Calculated properties

| formula | symmetry | case | method | remark | result | observed |
|---|---|---|---|---|---|---|
| GaAl6 | C2/m | (100) surface, 14.1 Å film | MACE-MPA-0 (machine-learned potential) | - | surface formation energy 0.85 J/m² | - |
| (10-10) 6H-ZnS surface | - | thickness t = 10.9 Å | HSE06@PBE | - | calculated electronic band gap 2.14 eV | bulk ZnS (6H, P63mc): band gap 3.84 eV |
| TiTa | Cmmm, no. 65 | - | GGA-PBEsol | - | electronic density of states near the Fermi level (within about 0.2 eV) 1.807 states/eV per atom; ⟨vF⟩ 3.482 10⁵ m/s | - |
| (001) scheelite-type NaO4I surface | I41/a, no. 88 | thickness t = 8.5 Å | HSEsol | - | calculated electronic band gap 4.15 eV | - |
| K2WBrCl5 | I4mm, no. 107 | - | PET-OMat-S (machine-learned potential) | doubtful: the cell and its end members may not have kept one structure | ΔE_mix vs. Fm-3m K2WCl6 and Fm-3m K2WBr6 1.634 meV/atom | - |
| Sc4InN5 | R-3m, no. 166 | - | PET-MAD-S 1.6 (machine-learned potential) | - | E_form -1.77 eV/atom | - |
| (11-20) RuRh surface | R-3m, no. 166 | thickness t = 6.7 Å | GGA-PBEsol | - | average nearest-neighbor distance 2.545 Å; extent of the slab's atomic coordinates along the surface normal 5.137 Å; separation of the closest pair of atoms 2.499 Å | - |
| (110) B2 TiRu surface | Pm-3m, no. 221 | thickness t = 8.6 Å | GGA-PBEsol | - | electronic density of states near the Fermi level (within about 0.2 eV) 0.706 states/eV per atom | - |
| Ga5Al3As8 | P3m1, no. 156 | point defect Vac_Ga^{×} (site 3 of 5), pure-element reservoirs, 48-atom supercell | PBE+D3 | doubtful: it includes the strain energy of another functional's geometry | energy of formation 3.52 eV | - |
| Mg4ZnCd3Te8 | R3m, no. 160 | - | GGA-PBEsol | - | E_form -0.60 eV/atom | - |
| TiSeTe | R3m | sheet, 2 layers | LDA | - | work function Φ 5.56 eV | - |
| (11-20) KSrCO3F surface | P-6m2, no. 187 | thickness t = 10.5 Å | r²SCAN | - | calculated minimum direct band gap 4.301 eV | bulk KSrCO3F (P-6m2): optical gap 6.36 eV (single crystal, UV transmission cut-off wavelength) |
| Pb2ZrTiO6 | Pm, no. 6 | point defect Vac_O^{×} (next to 1 Zr), pure-element reservoirs, 30-atom supercell | SCAN | doubtful: it includes the strain energy of another functional's geometry | energy of formation 5.44 eV | - |
| (11-20) TaNbC2 surface | R-3m, no. 166 | thickness t = 6.2 Å | LDA | - | electronic density of states near the Fermi level (within about 0.2 eV) 0.398 states/eV per atom | - |
| Ti4CN3 | Pm-3m | Nb substituting for Ti (next to 6 N), 12.5% Nb | GGA-PBEsol | - | unit-cell parameter a 4.250 Å; doped-site bond distance d_avg, averaged over the 6 nearest neighbours 2.158 Å; relative change in volume per atom 1.658 % | - |
| InN | F-43m | (110) surface, 10.6 Å film | PET-OMAD-S+D3(BJ) (machine-learned potential) | - | surface formation energy 1.82 J/m² | - |
| (110) tetragonal WSi2 surface | - | thickness t = 11.3 Å | WC | doubtful: it includes the strain energy of another functional's geometry | surface formation energy 2.49 J/m² | - |
| rock-salt YBi | Fm-3m | (110) surface, 11.0 Å film | vdW-DF-cx | - | surface formation energy 1.22 J/m² | - |
| MgCd4HgSeS5 | Cm, no. 8 | - | LAK | doubtful: it includes the strain energy of another functional's geometry | ΔE_mix vs. Cm MgCd4HgSe6 and Cm MgCd4HgS6 5.468 meV/atom | - |
| InGaS2 | P63mc, no. 186 | free-standing 2D crystal, number of layers: 1 | PBE+D3(BJ) | - | average nearest-neighbor distance 2.443 Å; thickness excluding van der Waals radii 4.949 Å; unit-cell parameter a 3.719 Å | - |
| Li2GaAlO4 | C2/m, no. 12 | - | MACE-MPA-0 (machine-learned potential) | - | E_form -2.47 eV/atom | - |
| Li2Mg2AsP | P-4m2, no. 115 | - | GGA-PBEsol | doubtful | static εr 12.0 | - |
| P-AuBr | - | point defect Pt_Au, 12.5% Pt-doped | rev-vdW-DF2 | - | unit-cell parameter a 4.072 Å; c-axis lattice parameter 12.91 Å; doped-site bond distance d_avg, averaged over the 2 nearest neighbours 2.436 Å; relative change in volume per atom -2.876 % | - |
| Nb2O5 | Cm, no. 8 | - | GGA-PBE | doubtful: it includes the strain energy of another functional's geometry | E_form -2.54 eV/atom | Nb2O5 (phase not stated): formation enthalpy -1905 kJ/mol (298 K) |